Computed values

When AlGa2In2Sb5 in #44 is calculated with r²SCAN, the wavenumber of the lowest-lying optical phonon at the Brillouin zone centre (negative if imaginary) is 38.29 cm^-1, the average κL at room temperature is 12.52 W m⁻¹ K⁻¹ and the directionally averaged lattice thermal conductivity at room temperature without isotope scattering is 12.62 W m⁻¹ K⁻¹.

We ran rev-vdW-DF2 on wurtzite InN in P63mc (remark: without LO-TO splitting) and found that its highest phonon wavenumber at q = 0 (without LO–TO splitting) is 560 cm^-1. As measured, InN (F-43m) has a highest zone-centre phonon of 457 cm⁻¹ (film, Raman scattering).

We ran HSE06 on SnSr2S3Se in #40 and found that its ΔEf is -1.5 eV/atom.

We ran LDA on Sn2TiZr2Hf3 in #69 and found that its theoretical band-gap energy is 0.0 eV.

We ran HSE06 on NiSi2 in Fm-3m (+6.75% shear strain between [110] and [001]) and found that its electronic DOS in a window of about ±0.2 eV centered on the Fermi energy is 0.247 states/eV per atom, its mean Fermi velocity ⟨vF⟩ is 7.255 10⁵ m/s, its strain energy per atom is 15.06 meV atom⁻¹ and its stress in shear is 6.091 GPa.

We ran EAM (force field) on Cu4Ti3 in #139 ((001) plane strained biaxially by -2%) (remark: doubtful: it relaxed to a cell whose proportions differ from the given one's by over 8%; without LO-TO splitting) and found that its highest phonon wavenumber at q = 0 (without LO–TO splitting) is 279 cm^-1.

We ran SevenNet-0 (machine-learned potential) on Nb8AsP7 in #35 (at p = 6 GPa) and found that its wavenumber of the lowest-lying optical phonon at the Brillouin zone centre (negative if imaginary) is 70.35 cm^-1.

We ran PBEsol on Pb4SrSe2S3 in #71 and found that its theoretical Eg^dir is 0.809 eV.

We ran PBE0 on ZnHg2S3 in Cc and found that its theoretical band-gap energy is 1.8 eV.

We ran PBEsol on AuLa2O2 in #139 (remark: without LO-TO splitting) and found that its highest phonon wavenumber at q = 0 (without LO–TO splitting) is 432 cm^-1.

We ran LDA on B3 MgSe ((001)-plane biaxial strain: +3%, cell clamped out of plane) and found that its strain energy per atom is 14.18 meV atom⁻¹ and its direction-averaged in-plane stress σip (positive for tension) is 2.881 GPa.

When MoTi3C2N2 in #65 is calculated with r²SCAN, the electronic DOS in a window of about ±0.2 eV centered on the Fermi energy is 0.335 states/eV per atom.

We ran HSE06 on Cu2YMg2 in #139 (lattice parameters set to Mg2YPd2 values) and found that its electronic DOS in a window of about ±0.2 eV centered on the Fermi energy is 0.461 states/eV per atom.

When Ta3RuCd2 in P4/mmm is calculated with HSE06 (remark: doubtful: it includes the strain energy of another functional's geometry), the ΔEf is 0.1 eV/atom.

When 2H-AlCuO2 in #194 ((10-10) plane strained biaxially by -0.8%) is calculated with MACE-MPA-0 (machine-learned potential), the wavenumber of the lowest-lying optical phonon at the Brillouin zone centre (negative if imaginary) is 71.55 cm^-1.

We ran r²SCAN on La2ZnBaO5 in #71 and found that its volume is 16 A^3/atom. Experiment gives La2ZnBaO5 (I4/mcm) a volume of 15.37 Å³/atom (diffraction).

We ran PET-OMAD-S (machine-learned potential) on PdAu in Pmma and found that its GH is 53.62 GPa, its E_Hill is 146.4 GPa, its Poisson's ratio (Voigt–Reuss–Hill average) is 0.366, its longitudinal sound speed in the polycrystalline material is 3.975 km/s, its transverse acoustic velocity vT in polycrystalline form is 1.830 km/s and its elastic-constant Debye temperature TD is 245.0 K.

We ran HISS on AgCuIn2Se4 in I-4 (+1.5% shear strain between [001] and [100]) and found that its theoretical Eg^dir is 1.334 eV, its strain energy per atom is 0.530 meV atom⁻¹ and its stress in shear is 0.436 GPa. As measured, AgCuIn2Se4 (alloy, I-42d) has a band gap of 1.09 eV (film, 300 K, optical transmission).

When MgSiO3 post-perovskite in #63 (+1% [010] uniaxial strain) is calculated with DD-r²SCANH, the theoretical band-gap energy is 8.9 eV. In the lab, unstrained MgSiO3 (enstatite, Pbca) shows a band gap of 8.8 eV (300 K, normal-incidence specular reflectance).

When Al2B3N4As in #44 is calculated with PBEsol, the elastic-constant Debye temperature TD is 996.6 K.

When Ag2TeI4 in #87 is calculated with MACE-MPA-0 (machine-learned potential), the single-crystal elastic constant C44 is 4.43 GPa, the Poisson's ratio (Voigt–Reuss–Hill average) is 0.143, the longitudinal sound speed in the polycrystalline material is 1.494 km/s, the transverse acoustic velocity vT in polycrystalline form is 0.964 km/s and the elastic-constant Debye temperature TD is 91.85 K.

When ScAcK2Se4 in #10 is calculated with EV93, the average high-frequency dielectric constant is 5.210 and the direction-averaged n(0) is 2.283.

We ran r²SCAN on AgScSrS3 in #63 and found that its CBM effective mass is 0.88 m₀.

We ran MS1 on VTi3C2Si2 in #156 (lattice parameters set to Ti3VC2Ge2 values) and found that its electronic DOS in a window of about ±0.2 eV centered on the Fermi energy is 0.563 states/eV per atom.